Simulation summary

In experiments on Au (Fm-3m), the shear modulus is 28.5 GPa (polycrystal, hard drawn), the Young's modulus is 74.5 GPa (polycrystal, cast), the C11 is 192.9 GPa (fcc, single crystal, 298 K), the C12 is 157 GPa (fcc, single crystal, 298 K), the C44 is 45.4 GPa (single crystal, 0 K) and the Poisson's ratio is 0.42 (fcc). Within EAM (force field), Au [Fm-3m] is found to have a shear modulus (VRH average) of 30.07 GPa, an aggregate Young's modulus Y (VRH) of 84.44 GPa, an elastic constant C$_{11}$ of 168.8 GPa, an elastic constant C$_{12}$ of 135.3 GPa, an elastic constant C$_{44}$ of 44.50 GPa and a polycrystalline Poisson's ratio ν (Hill average) of 0.404.

Within DFT (r2SCAN), TaTiC2 [P-6m2] is found to have a basal-plane ρλ of 21.56 10⁻¹⁶ Ω m² and a ρλ along the c-axis of 7.485 10⁻¹⁶ Ω m².

MoTiN2 [P-6m2] (on the lattice of HfTiN2) was studied in DFT-PBEsol, where its wavenumber of the lowest-lying optical phonon at the Brillouin zone centre (negative if imaginary) equals 112.4 cm⁻¹.

MgGeN$_{2}$ (magnesium germanium nitride) [No. 166] (+3% biaxial strain in the (0001) plane) was studied in PET-MAD-S 1.6+D3(BJ) (machine-learned potential), where its strain energy per atom equals 29.70 meV/atom and its mean biaxial stress (tension positive) equals 16.02 GPa.

Within DFT-PBEsol, BeZnS$_{2}$ [No. 115] (+0.5% uniaxial strain along [100]) is found to have a cell length c of 5.139 angstrom, a mass per unit volume of 3.467 g cm⁻³, an average nearest-neighbor distance of 2.169 angstrom, a distance from beryllium to the closest atom in its first coordination shell of 2.126 angstrom, a maximum first-shell Be–neighbour separation r$_{max}$ of 2.130 angstrom and a mean transverse strain ε$_{trans}$ of -0.129 %.

Within PET-OMat-S+D3(BJ) (machine-learned potential), WSeTe [No. 160] is found to have an E$_{f}$ of -0.29 eV atom⁻¹.

NaNCO [No. 160] (+2% biaxial strain in the (11-20) plane, other dimensions held) was studied in DFT-PBEsol, where its theoretical bandgap equals 4.34 eV.

NbTiCN [No. 156] was studied in DFT-PBEsol, where its elastic-constant Debye temperature T$_{D}$ equals 761.8 K.